In experiments on Bi2O2BrI (alloy, P4/nmm), the band gap is 1.86 eV (optical absorption edge). When tetragonal Bi2O2BrI [P4mm] is calculated with HSEsol, the theoretical E_gap is 2.20 eV.